According to r2SCAN+rVV10, Li2 O11 Si5 (P2<sub>1</sub>/c, No. 14) has a calculated direct band gap of 5.91 eV.
At the HSE06 hybrid DFT level, FrAcHf2O6 (Pmn21) shows a calculated direct band gap of 4.84 eV.
According to HSE06 hybrid DFT, SrCaPb (Pnma) has a calculated direct band gap of 0.62 eV.
According to HSE06 hybrid DFT, Ag3 Na3 Sb2 (R-3m, No. 166) has a calculated direct band gap of 0.97 eV.
According to r2SCAN+rVV10, Co1 F6 K2 Na1 (Fm-3m, No. 225) has a calculated direct band gap of 2.56 eV.
At the HSE06 hybrid DFT level, RbTlF4 (Pbcm) shows a calculated direct band gap of 4.64 eV and a calculated electronic band gap E<sub>g</sub> with SOC included of 4.52 eV.
At the HSE06 hybrid DFT level, Br7 Cs3 Sn2 (I4/mmm, No. 139) shows a calculated direct band gap of 1.30 eV.
According to HSE06 hybrid DFT, molybdenum trioxide (Cc, No. 9) has a calculated direct band gap of 3.78 eV. In the lab, MoO3 (orthorhombic alpha-MoO3, Pnma) shows a smallest direct gap of 3.2 eV (nanostructure, diffuse reflectance spectroscopy).
According to HSE06 hybrid DFT, Cl2 K1 Tl1 (Fm-3m, No. 225) has a calculated direct band gap of 5.26 eV.
According to HSE06 hybrid DFT, K1 O4 Tl1 W1 (Pnma, No. 62) has a calculated direct band gap of 5.33 eV and a calculated electronic band gap E<sub>g</sub> with SOC included of 4.79 eV.
At the HSE06 hybrid DFT level, IrSbTe (P213) shows a calculated direct band gap of 1.61 eV.
According to HSE06 hybrid DFT, F4 Na1 Pr1 (P3, No. 143) (remark: 4f levels left out) has a calculated direct band gap of 9.71 eV.